Calculated properties

Within LDA, hexagonal MoRuCo in No. 194 (on the lattice of TaRuCo) is found to have a total magnetic moment per atom of 0.00 μ_B/atom.
tetragonal Cu$_4$P$_2$BrCl in No. 82 was studied in r²SCAN, where its average DOS within approximately ±0.2 eV of the Fermi level equals 0.386 states/eV per atom.
Within HSE06, tetragonal Zr$_4$NbC$_4$ in No. 87 (remark: without LO-TO splitting) is found to have a highest-frequency Γ mode without LO–TO splitting of 664 cm^-1.
Within PBEsol, orthorhombic PbZrSe$_3$ in No. 62 is found to have an E$_f$ of -0.99 eV per atom.
trigonal BeZn$_2$Se$_2$Te in No. 156 (+2.25% biaxial strain in the (10-10) plane) was studied in HSE06, where its electron effective mass equals 0.15 m_e.
Within PBEsol, wolframite-type indium tantalate (+1.5% shear strain between [100] and [010]) is found to have a calculated E$_g$ of 3.60 eV.
Within r²SCAN, tetragonal BaIrPb in No. 129 (at 4 GPa) is found to have a lattice parameter a of 4.584 Å, a c of 7.762 Å, a D$_{calc}$ of 10.93 g/cc, a mean nearest-neighbour distance of 2.953 Å, a shortest center-to-vertex distance in the Pb coordination polyhedron of 2.749 Å and a largest Pb–ligand distance in the first coordination shell of 2.749 Å.
Within r²SCAN, hexagonal Mn$_3$Ge in No. 194 (+2.4% uniaxial strain along [1-100], other dimensions held) is found to have a calculated E$_g$ of 0.00 eV. In the lab, unstrained Mn3Ge (phase not stated) shows a band gap of 0 eV (a metal, no gap).
Within HSE06, orthorhombic MgCd$_5$S$_6$ in No. 21 is found to have an electron effective mass of 0.19 m_e.
Within RPA@r²SCAN, Be2C in Fm-3m is found to have an E$_f$ of -0.36 eV per atom. Experimentally, it has a formation enthalpy of -116.97 kJ/mol (298 K).
trigonal Fr$_3$HI$_2$ in No. 164 was studied in PBEsol (remark: without LO-TO splitting), where its highest-frequency Γ mode without LO–TO splitting equals 485 cm^-1.
trigonal W$_2$HfS$_5$Te in No. 156 was studied in r²SCAN (remark: doubtful: it includes the strain energy of another functional's geometry), where its E$_f$ equals -0.91 eV per atom.
Si7Ge2Sn5 in R3m was studied in HSE06, where its calculated direct gap E$_g$,dir equals 0.401 eV.
Within PBEsol, monoclinic K$_2$Te$_5$ in No. 12 is found to have an E$_f$ of -0.50 eV per atom.
orthorhombic Ga$_3$B$_3$N$_4$As$_2$ in No. 38 was studied in r²SCAN+D3(BJ), where its E$_f$ equals -0.04 eV per atom.
Within PET-OMAD-S (machine-learned potential), anti-rutile dititanium nitride is found to have a cell volume per atom of 12.0 A^3/atom. When it is measured, the volume is 12.37 Å³/atom (diffraction).